crystal  symmetry  system  theory  result  experiment
NiCu$_2$Al  P4/mmm  -  r2SCAN  unit-cell parameter a 3.533 Å; c-axis length 3.722 Å  -
K$_2$TaNbO$_6$  I4mm  -  r2SCAN  unit-cell parameter a 5.639 Å; c-axis length 8.083 Å  -
Sc3FeC4  Immm  -  r2SCAN  unit-cell parameter a 3.432 Å; lattice parameter b 4.379 Å; c-axis length 11.90 Å; ρ$_{calc}$ 4.432 g/cc; mean nearest-neighbour distance 1.874 Å; shortest interatomic distance d$_{min}$ 1.460 Å  a = 3.369, b = 4.382, c = 12.096 Å (293 K, X-ray diffraction, on the paper's own axes)
Ti$_2$GaN MAX phase  -  substitutional Zr on the Ti site, 1-in-16 replacement  r2SCAN  unit-cell parameter a 3.017 Å; c-axis length 13.31 Å; mean distance between the dopant and its 3 nearest neighbours 2.210 Å; per-atom volume change ΔV/V$_0$ 1.666 %  -
Ni$_2$SiO$_4$ spinel  -  substitutional Cd on the Ni site, 1-in-8 replacement  r2SCAN  unit-cell parameter a 8.128 Å; mean distance between the dopant and its 6 nearest neighbours 2.212 Å; per-atom volume change ΔV/V$_0$ 3.249 %  -
YSc2In3N6  Pmmm  S substituting for N (next to 4 In and 2 Sc), 1 in 24  r2SCAN  unit-cell parameter a 3.303 Å; lattice parameter b 4.734 Å; c-axis length 9.921 Å; mean distance between the dopant and its 6 nearest neighbours 2.530 Å; per-atom volume change ΔV/V$_0$ 2.695 %  -
SrAg$_2$SiTe$_3$Se  P1  -  r2SCAN  unit-cell parameter a 6.658 Å; lattice parameter b 6.800 Å; c-axis length 6.815 Å; ρ$_{calc}$ 5.556 g/cc; mean nearest-neighbour distance 2.612 Å; average bond length from Ag to its 5 closest atoms 2.907 Å  -
NbW$_3$Se$_7$Te  P3m1  substitutional Sb on the W site (site 1 of 3), 1-in-9 replacement  r2SCAN+D3(BJ)  unit-cell parameter a 3.425 Å; c-axis length 26.00 Å; mean distance between the dopant and its 6 nearest neighbours 2.745 Å; per-atom volume change ΔV/V$_0$ 2.856 %  -
SrCO$_3$  Ama2  substitutional B on the C site, 1-in-6 replacement  r2SCAN  unit-cell parameter a 8.888 Å; lattice parameter b 6.784 Å; c-axis length 4.675 Å; mean distance between the dopant and its 3 nearest neighbours 1.356 Å; per-atom volume change ΔV/V$_0$ 0.467 %  -
Ca$_5$Ge$_3$O$_{11}$  P$\bar{1}$  substitutional P on the O site (site 4 of 11), 1-in-22 replacement  HSE06  unit-cell parameter a 7.003 Å; lattice parameter b 6.907 Å; c-axis length 11.56 Å; mean shortest interatomic distance from the doping site 2.194 Å; per-atom volume change ΔV/V$_0$ 3.365 %  -
SrRuTeO6  P312  -  HSE06  unit-cell parameter a 5.219 Å; c-axis length 5.381 Å; ρ$_{calc}$ 5.394 g/cc; mean nearest-neighbour distance 2.005 Å; average bond length from Sr to its 6 closest atoms 2.554 Å  -
alpha-Ti  P63/mmc  Cu substituting for Ti, 1 in 36  r2SCAN  unit-cell parameter a 2.924 Å; c-axis length 4.624 Å; mean distance between the dopant and its 12 nearest neighbours 2.857 Å; per-atom volume change ΔV/V$_0$ -1.089 %  -
Sc2In3Ga3N8  P3m1  B substituting for Ga (site 1 of 3), 1 in 12  r2SCAN  unit-cell parameter a 3.408 Å; c-axis length 21.71 Å; per-atom volume change ΔV/V$_0$ -0.348 %  -
Y$_3$IrPtAgIn$_3$  P3  substitutional Fe on the Pt site, 1-in-6 replacement  PBEsol  unit-cell parameter a 7.640 Å; c-axis length 3.787 Å; mean distance between the dopant and its 9 nearest neighbours 2.947 Å; per-atom volume change ΔV/V$_0$ -0.106 %  -
GaAl$_3$PAs$_3$  Pmm2  substitutional In on the Ga site, 1-in-4 replacement  r2SCAN  unit-cell parameter a 3.998 Å; lattice parameter b 7.986 Å; c-axis length 5.648 Å; mean distance between the dopant and its 4 nearest neighbours 2.575 Å; per-atom volume change ΔV/V$_0$ 1.420 %  -
HfCrCo  Amm2  -  r2SCAN  unit-cell parameter a 8.203 Å; lattice parameter b 4.933 Å; c-axis length 8.215 Å  -
CaGeO3 perovskite  Pnma  Bi substituting for Ge, 1 in 8  r2SCAN  unit-cell parameter a 5.403 Å; lattice parameter b 7.573 Å; c-axis length 5.343 Å; mean distance between the dopant and its 6 nearest neighbours 2.140 Å; per-atom volume change ΔV/V$_0$ 5.548 %  -
NaCdSb  P4/nmm  substitutional Hg on the Cd site, 1-in-8 replacement  r2SCAN  unit-cell parameter a 4.643 Å; c-axis length 7.677 Å; mean distance between the dopant and its 12 nearest neighbours 3.252 Å; per-atom volume change ΔV/V$_0$ -0.021 %  -
ordered CdSe$_{0.5}$Te$_{0.5}$  I$\bar{4}$2d  substitutional Bi on the Te site, 1-in-8 replacement  r2SCAN  unit-cell parameter a 6.313 Å; c-axis length 12.87 Å; mean distance between the dopant and its 4 nearest neighbours 2.863 Å; per-atom volume change ΔV/V$_0$ 0.394 %  -
Zr$_4$Ta$_2$C$_5$  C2/m  substitutional N on the C site (site 2 of 3), 1-in-15 replacement  r2SCAN  unit-cell parameter a 5.699 Å; lattice parameter b 9.735 Å; c-axis length 5.686 Å; mean distance between the dopant and its 6 nearest neighbours 2.300 Å; per-atom volume change ΔV/V$_0$ -0.409 %  -
Ru$_2$Rh$_2$Co  Immm  -  PBEsol  unit-cell parameter a 2.639 Å; lattice parameter b 3.695 Å; c-axis length 13.14 Å; ρ$_{calc}$ 12.10 g/cc; mean nearest-neighbour distance 2.532 Å; average bond length from Rh to its 12 closest atoms 2.656 Å  -
Sn$_2$GeSi$_9$  Pmm2  -  r2SCAN  unit-cell parameter a 3.988 Å; lattice parameter b 3.989 Å; c-axis length 17.00 Å  -
Pd$_3$PtGe$_2$  C2/c  substitutional Bi on the Ge site, 1-in-8 replacement  PBEsol  unit-cell parameter a 7.627 Å; lattice parameter b 12.75 Å; c-axis length 5.469 Å; mean distance between the dopant and its 9 nearest neighbours 2.856 Å; per-atom volume change ΔV/V$_0$ 2.380 %  -
Nb$_3$B$_2$  P4/mbm  substitutional Mn on the Nb site (12-fold site), 2.78% Mn-doped  r2SCAN  unit-cell parameter a 6.182 Å; c-axis length 3.289 Å; mean distance between the dopant and its 12 nearest neighbours 2.671 Å; per-atom volume change ΔV/V$_0$ -0.915 %  -